formula & space group & case & theory & result & measured \\
\hline
BiAgBa & P6$_{3}$/mmc, hexagonal & - & r2SCAN & volume per atom 33.5 Å3/atom & volume = 32.39 Å³/atom (diffraction) \\
Os$_{2}$SrO$_{6}$ & P$\bar{3}$1m, trigonal & - & revTPSS & volume per atom 14.2 Å3/atom & - \\
Pb3Sn2SeTe4 & I4mm & +2.4% uniaxial strain along [100], other dimensions held & r2SCAN & elastic strain energy 4.317 meV per atom; uniaxial stress (+ tensile, − compressive) 1.712 GPa & - \\
Pt$_{3}$Ag & Pmmm, orthorhombic & - & r2SCAN & polycrystalline transverse sound velocity 1.665 km s⁻¹; Debye characteristic temperature from elastic data 223.7 K & - \\
Zn6SeSTe4 & I222 & -1.6% biaxial strain in the (010) plane & HSE06 & lowest zone-center optical phonon frequency (negative if imaginary) 49.51 cm⁻¹ & - \\
Hf$_{2}$ZrSe$_{4}$Te$_{2}$ & P3m1, trigonal & - & HSE06+D3(BJ) & volume per atom 25.1 Å3/atom & - \\
RuPtNiAl3 & P4mm & - & SevenNet-l3i5 (machine-learned potential) & isotropic shear modulus μ (Hill approximation) 39.74 GPa; Young's modulus E in the Hill approximation 110.9 GPa; C$_{11}$ 220.8 GPa; C$_{12}$ 165.4 GPa; C$_{13}$ 154.3 GPa; C$_{33}$ 211.0 GPa & - \\
TaNb2V2 & Cmcm & - & LDA & volume per atom 15.4 Å3/atom & - \\
AuCs$_{3}$Br$_{2}$ & I4/mmm, tetragonal & - & r2SCAN+rVV10 & hole effective mass (harmonic mean over directions) 0.869 m_0 & - \\
tetragonal Ca$_3$PIBr$_2$ & P4/mmm & on the lattice of Ca3AsIBr2 & HSE06 & computed smallest direct gap 2.338 eV & - \\
ordered MgS$_{0.5}$Te$_{0.5}$ & Pmn2$_{1}$, orthorhombic & at p = 1.5 GPa & PET-OMat-S (machine-learned potential) & volume per atom 27.2 Å3/atom & - \\
Hg$_{2}$MgTe$_{3}$ & Cmc2$_{1}$, orthorhombic & - & r2SCAN & hole effective mass (harmonic mean over directions) 0.195 m_0 & - \\